First-principles data

formula & space group & system & measured & method & remark & result \\
\hline
Ba$_{2}$Sr$_{2}$Hg$_{3}$Ga & Pm & 2/2 superlattice & - & PET-OMat-S (machine-learned potential) & - & Hill-averaged shear modulus G$_{H}$ 5.41 GPa; VRH Young's modulus 14.99 GPa; Poisson's ratio (Hill) 0.385; longitudinal sound velocity v$_{l}$ (polycrystalline) 2.110 km/s; isotropic aggregate V$_{S}$ 0.911 km/s; Debye temperature derived from elastic moduli 93.08 K \\
Sc$_{2}$InAlN$_{4}$ & Pm & - & - & GAM & doubtful & reciprocal of the direction-averaged inverse hole effective mass 1.365 m_e \\
FeCoZnSi & P4/mmm & 1/1 superlattice & - & MS1 & - & average DOS within approximately ±0.4 eV of the Fermi level 0.510 states/eV per atom \\
LaFeGe & P4/nmm & - & - & hybrid DFT (HSE06) & - & calculated energy band gap 0.00 eV \\
Be$_{4}$CoAl & F-43m & - & - & DFT (r2SCAN) & - & onset of the high-absorption region (α ≥ 10/μm) 0.948 eV; power reflection coefficient at 589 nm 49.33 %; real refractive index (589 nm) 4.306; optical constant k at λ = 589 nm 2.417; real refractive index (193 nm) 1.545; optical constant k at λ = 193 nm 2.411 \\
MgZnSi & P42/mmc & 1 + 1 superlattice & - & DFT (PBEsol) & - & calculated energy band gap 0.00 eV \\
CaFe$_{2}$Ni$_{3}$ & P6/mmm & - & - & DFT (PBEsol) & - & atomic volume 13.7 Å3/atom \\
Au$_{6}$CuPdIn$_{2}$ & P3m1 & 2/2 superlattice & - & r2SCAN-L & doubtful: it includes the strain energy of another functional's geometry & formation energy from the elements -0.05 eV/atom \\
SnMgSeTe & P63mc & - & - & hybrid DFT (HSE06) & - & m$_{e}$* 0.33 m_e \\
CuAgC$_{4}$N$_{6}$ & Amm2 & 2/2 superlattice & - & DFT (LDA) & doubtful: it includes the strain energy of another functional's geometry & formation energy from the elements 0.31 eV/atom \\
Co$_{4}$Ag$_{2}$AlSn & P4/mmm & 1/1 superlattice & - & MS0 & - & average DOS within approximately ±0.4 eV of the Fermi level 0.491 states/eV per atom; spin polarization near the Fermi level -29.53 %; maximum local spin moment 1.552 μB \\
CsRbH$_{2}$Te$_{2}$ & Pm & 1/1 superlattice & - & hybrid DFT (HSE06) & - & formation energy from the elements -0.61 eV/atom \\
Ta$_{3}$Ti$_{3}$Ge$_{2}$ & R32 & 1/1 superlattice & - & PET-MAD-S 1.6 (machine-learned potential) & - & atomic volume 16.3 Å3/atom \\
Zn2SnPbPBi2Sb & P1 & 1 + 1 superlattice & - & SCAN+rVV10 & - & average DOS within approximately ±0.4 eV of the Fermi level 0.169 states/eV per atom \\
CdSiP2 & I-42d & - & band gap 2.2 eV & LMBJ & - & calculated energy band gap 2.06 eV \\
CaAu$_{2}$Sn$_{2}$ & C2/m & - & - & optPBE-vdW & - & average DOS within approximately ±0.4 eV of the Fermi level 0.376 states/eV per atom \\
Nb$_{2}$NiPtGe$_{2}$ & P2$_{1}$/c & 2/2 superlattice & - & DFT (PBEsol) & - & average DOS within approximately ±0.4 eV of the Fermi level 0.590 states/eV per atom \\
chalcopyrite CuGaSe$_{2}$ & - & - & volume 21.76 Å³/atom (293 K, diffraction) & DFT (r2SCAN) & - & atomic volume 21.8 Å3/atom \\
W$_{4}$RuRhAg$_{2}$ & P4/mmm & 1/1 superlattice & - & DFT (r2SCAN) & - & density 15.60 g/cc; average distance from each atom to its closest neighbor 2.723 angstrom; a-axis lattice constant 5.492 angstrom; c-axis length 4.077 angstrom; average distance between Ru and its 12 nearest neighbours 2.778 angstrom; average distance between Rh and its 12 nearest neighbours 2.807 angstrom \\
AgPtCu$_{2}$ & P2/c & 2/2 superlattice & - & DFT (PBEsol) & - & average DOS within approximately ±0.4 eV of the Fermi level 0.384 states/eV per atom \\
Sc$_{2}$Cu$_{4}$Al$_{3}$Ga$_{3}$ & P6/mmm & 1/1 superlattice & - & DFT (PBEsol) & - & formation energy from the elements -0.32 eV/atom \\
CuRuAl$_{2}$ & P4/mmm & 1/1 superlattice & - & hybrid DFT (HSE06) & doubtful: it includes the strain energy of another functional's geometry & formation energy from the elements -0.65 eV/atom \\
La$_{2}$Co$_{2}$Si$_{3}$Ge$_{3}$ & Pmm2 & 1/1 superlattice & - & PET-OMat-S (machine-learned potential) & - & bulk modulus K 102 GPa \\
ZrNiAuAl & P-3m1 & - & - & r2SCAN-L & doubtful: it includes the strain energy of another functional's geometry & formation energy from the elements -0.57 eV/atom \\